Cs<sub>2</sub>PbCl<sub>2</sub>At<sub>2</sub> in I4/mmm, at p = 1.5 GPa; HSE06; mean atomic volume: 42.3 Å3/atom
Cu<sub>5</sub>InF<sub>8</sub> in I-4; HSE06; mean atomic volume: 13.3 Å3/atom
B19 WIr, +1.5% isotropic strain within the (100) plane; r2SCAN; mean atomic volume: 15.2 Å3/atom; vs expt.: unstrained WIr (Pmma): volume = 14.78 Å³/atom (diffraction)
sodium peroxide in P6<sub>3</sub>/mmc, at p = 3 GPa; r2SCAN; mean atomic volume: 11.6 Å3/atom; vs expt.: NaO (P-62m) at ambient pressure: volume = 12.48 Å³/atom (diffraction)
Sr₂Ca₄TeSeS₄ in C2; PBEsol; mean atomic volume: 25.7 Å3/atom
InGa<sub>2</sub>B<sub>2</sub>Sb<sub>5</sub> in R3m; HSE06; mean atomic volume: 25.4 Å3/atom
Mg<sub>4</sub>ZnO<sub>5</sub> in I4/m; SevenNet-l3i5 (machine-learned potential); mean atomic volume: 9.8 Å3/atom
Sc6BiSb2S3 in C2/m; r2SCAN; mean atomic volume: 21.5 Å3/atom
lead scandium niobate in P4/mmm; r2SCAN; mean atomic volume: 13.5 Å3/atom
Sc<sub>2</sub>GeSe in P6<sub>3</sub>/mmc; PBEsol; mean atomic volume: 20.3 Å3/atom
W5Mo4 in I4/mmm, at 10 GPa; PBEsol; mean atomic volume: 15.1 Å3/atom
Zr<sub>5</sub>Mo in C2/m; MACE-MPA-0 (machine-learned potential); mean atomic volume: 21.9 Å3/atom